Computed values

monoclinic Sn$_{4}$SeS$_{3}$ in Pm, -3.6% (010) biaxial strain | DFT-PBEsol | theoretical band gap: 0.37 eV [observed: SnS0.75Se0.25 (alloy, orthorhombic, Pnma): smallest direct gap = 1.2 eV (film, UV-Vis transmission)]
hexagonal PbRhSc$_{3}$Y$_{3}$Si in P$\bar{6}$, -3.6% (0001) biaxial strain | MS2 (remark: doubtful: the average over energy may be far from the value at the Fermi level itself, and can even change the other way) | density of states within about 0.2 eV of the Fermi level: 1.032 states/eV per atom
tetragonal Hf$_{2}$Mn$_{2}$CSi$_{2}$ in I4/mmm | DFT-PBEsol | transverse speed of sound in a polycrystal: 3.539 km/s | elastic Debye temperature: 493.6 K
hexagonal Cu$_{3}$Co$_{2}$Zr$_{3}$ in P$\bar{6}$2m, -2.25% strain applied along the [0001] axis | DFT (LDA) | density of states within about 0.2 eV of the Fermi level: 0.850 states/eV per atom
monoclinic InTlLaSbSe$_{4}$ in P2/m | r2SCAN0 | volume: 30.2 Å³/atom
orthorhombic AuTlThSe$_{3}$ in Cmcm | DFT-PBEsol | volume: 26.7 Å³/atom
orthorhombic TiNbSe$_{4}$ in Cmmm | HSE12 | theoretical band gap: 0.00 eV
tetragonal InHg$_{2}$Y$_{2}$ in P4/mbm | PET-OMAD-S (machine-learned potential) | formation energy: -0.58 eV/atom